* monoclinic PbAg2GeS2Se2 [C2]: DFT-LDA volume per atom 22.6 Å³ per atom
* L12 FePd3 [Pm-3m], at 5 GPa: MACE-MPA-0 (machine-learned potential) volume per atom 14.4 Å³ per atom
* rhombohedral SnLa2PbO6 [R3]: DFT (PBEsol) volume per atom 16.0 Å³ per atom
* AlTe [Fm-3m], -1.5% uniaxial strain along [001]: PET-OMAD-S (machine-learned potential) volume per atom 23.9 Å³ per atom
* hexagonal InPdTi [P6_3/mmc]: DFT (PBEsol) volume per atom 16.8 Å³ per atom
* trigonal NaKTeBr6 [P312], +1% uniaxial strain along [11-20]: DFT (PBEsol) volume per atom 36.1 Å³ per atom
* rhombohedral KNbO3 [R3m], -2% biaxial strain in the (11-20) plane: DFT (r2SCAN) volume per atom 12.7 Å³ per atom [observed: unstrained KNbO3 (P4mm): volume 12.98 Å³/atom (diffraction)]
* TiCoAgCu [P4mm]: r2SCAN+rVV10 volume per atom 13.6 Å³ per atom
* Sc2IrCu [Fm-3m], +1.6% biaxial strain in the (110) plane: MACE-MPA-0 (machine-learned potential) volume per atom 17.3 Å³ per atom
* tetragonal Cu3ReV4As4 [I4mm]: DFT (PBEsol) volume per atom 14.1 Å³ per atom
* Mo4Ru3Al [P4/mmm]: DFT-LDA volume per atom 14.3 Å³ per atom
* SrCd2Bi2 [P-3m1]: BEEF-vdW volume per atom 34.8 Å³ per atom